A P dopant on a C site (PC) in K2PtC2 in P-3m1 (1/12 substitution) was studied in r²SCAN, where its substitution energy equals 0.89 eV.

Within PBE+D3, the (010) surface of KSb in P21/c (10.6 Å film) (remark: doubtful: it includes the strain energy of another functional's geometry) is found to have an E_surf of 0.43 J/m².

The neutral Se vacancy (VSe) (site 1 of 3) in NbWSSe3 in P3m1 (vs. pure elements, 24 atoms/cell) was studied in vdW-DF2 (remark: doubtful: it includes the strain energy of another functional's geometry), where its E_form equals 1.46 eV.

Within WC, the (11-20) facet of δ-WN (slab thickness = 5.7 Å) (remark: doubtful) is found to have a density of states within about 0.2 eV of the Fermi energy of 0.352 states/eV per atom.

Co substituting for Rh in YRh2Si2 in I4/mmm (1 in 10) was studied in GGA-PBEsol, where its substitution energy equals 0.81 eV.

Within GGA-PBE, the (100) facet of lautite (CuAsS) (slab thickness = 11.3 Å) (remark: doubtful: it includes the strain energy of another functional's geometry) is found to have an E_surf of 0.34 J/m².

Within r²SCAN, the (010) surface of CdSb in Pbca (12.4 Å film) is found to have a mean nearest-neighbour distance of 2.807 Å, a vertical distance between the film's topmost and bottommost nuclei of 10.26 Å and a shortest nearest-neighbor distance of 2.775 Å.

A vanadium dopant on a Mo site in W3MoS8 in P-6m2 (1/4 substitution) was studied in rVV10, where its substitution energy equals -0.03 eV.

Within GGA-PBE, the (010) surface of Cd3SSeTe in Imm2 (4.4 Å film) is found to have an electron affinity (EA) of 3.78 eV.

ZnSO4 in I-4 was studied in HSE06@PBE, where its calculated direct band gap equals 6.841 eV.

Within HSE06@PBE, a two-dimensional (2D) nanosheet of Sb2S3 in R-3m (1 ML) is found to have a calculated band-gap energy of 1.19 eV. Measurements on bulk Sb2S3 (orthorhombic stibnite, Pnma) find a band gap of 1.7 eV (single crystal, optical absorption).

A sheet of 1T-PtSe2 in P-3m1 (1 layer) was studied in GGA-PBEsol, where its electron affinity (EA) equals 4.29 eV.

Within HSE06+D3(BJ), a two-dimensional (2D) nanosheet of Al2SSe is found to have an electron affinity (EA) of 3.80 eV.

A sheet of AlB3N4 was studied in PBE+D3, where its ionization potential equals 5.58 eV.

Within GGA-PBEsol, Cd3ZnTe2Se2 in Amm2 is found to have a calculated band-gap energy of 0.39 eV.

Within MACE-MPA-0+D3(BJ) (machine-learned potential), a neutral Sc interstitial in Sc2InAlO6 in R3 (40-atom cell, from the pure elements) is found to have an E_form of 0.21 eV.

Ge substituting for As (site 7 of 7) in SbAs7 in Pm (1 in 28) was studied in DFT-LDA (remark: doubtful: it includes the strain energy of another functional's geometry), where its substitution energy equals 0.01 eV.

The (100) facet of TiGaSb in Fdd2 (slab thickness = 6.6 Å) was studied in rev-vdW-DF2 (remark: doubtful: it includes the strain energy of another functional's geometry), where its E_surf equals 1.36 J/m².

Within r²SCAN, the neutral Nb vacancy (VNb) (site 1 of 2) in Nb3Ag in P2/m (supercell size: 32 atoms) is found to have a density of states within about 0.4 eV of the Fermi energy of 0.834 states/eV per atom.

NiAs-type IrSn was studied in GGA-PBEsol, where its a equals 3.984 Å, its c-axis length equals 5.592 Å, its volumetric mass density equals 13.43 g/cm^3, its mean nearest-neighbour distance equals 2.692 Å and its shortest nearest-neighbor distance equals 2.692 Å. Experimentally, it has a = 3.98 Å (B8_1).

Within MACE-MPA-0+D3(BJ) (machine-learned potential), WMoS2Se2 in Pm is found to have a formation enthalpy of -0.80 eV per atom.

RuCoAl2 in R-3m was studied in MACE-MPA-0 (machine-learned potential), where its bulk modulus equals 195 GPa.

Within rev-vdW-DF2, a sheet of WSTe in R3m (1 layer) (remark: doubtful) is found to have an electron affinity (EA) of 4.62 eV.

The (11-20) surface of WC-type MoN in P-6m2 (8.6 Å film) was studied in GGA-PBEsol, where its density of states within about 0.2 eV of the Fermi energy equals 0.600 states/eV per atom.

A neutral Zr-on-Ti antisite (ZrTi) (site 2 of 3) in ZrTi3Si4 in Pm (vs. pure elements, 32 atoms/cell) was studied in PET-OMat-S (machine-learned potential), where its E_form equals -0.11 eV.

A two-dimensional (2D) nanosheet of W2SSe3 in P2/m (1 ML) was studied in GGA-PBE (remark: doubtful), where its ionization potential equals 4.97 eV.

Within MACE-MPA-0 (machine-learned potential), AuAg in P-6m2 is found to have a volume of 18.0 Å^3/atom.

Within PW91, a neutral P vacancy (next to 2 Al and 2 Ga) in GaAl3P3As in Cm (under -1% of biaxial strain in the (001) plane (on the ordered crystal's own axes), 32-atom cell, from the pure elements) (remark: doubtful: it includes the strain energy of another functional's geometry) is found to have an E_form of 3.35 eV.

The (11-20) surface of LaTiTaO6 in P312 (5.3 Å film) was studied in GGA-PBE, where its calculated band-gap energy equals 3.12 eV.

Within HSE06@PBE, a two-dimensional (2D) nanosheet of HfSeS in P3m1 (2 layers thick) is found to have a calculated band-gap energy of 1.47 eV.

Within MACE-MPA-0+D3(BJ) (machine-learned potential), the (010) facet of HfZrO4 in Pmmn (slab thickness = 5.4 Å) is found to have an E_surf of 1.92 J/m².

Within HSE06@PBE, the (11-20) surface of GeS in R3m (7.5 Å film) is found to have an ionization potential of 5.17 eV. Experiment gives GeS (orthorhombic layered, Pnma) an ionisation energy of 5.74 eV (XPS).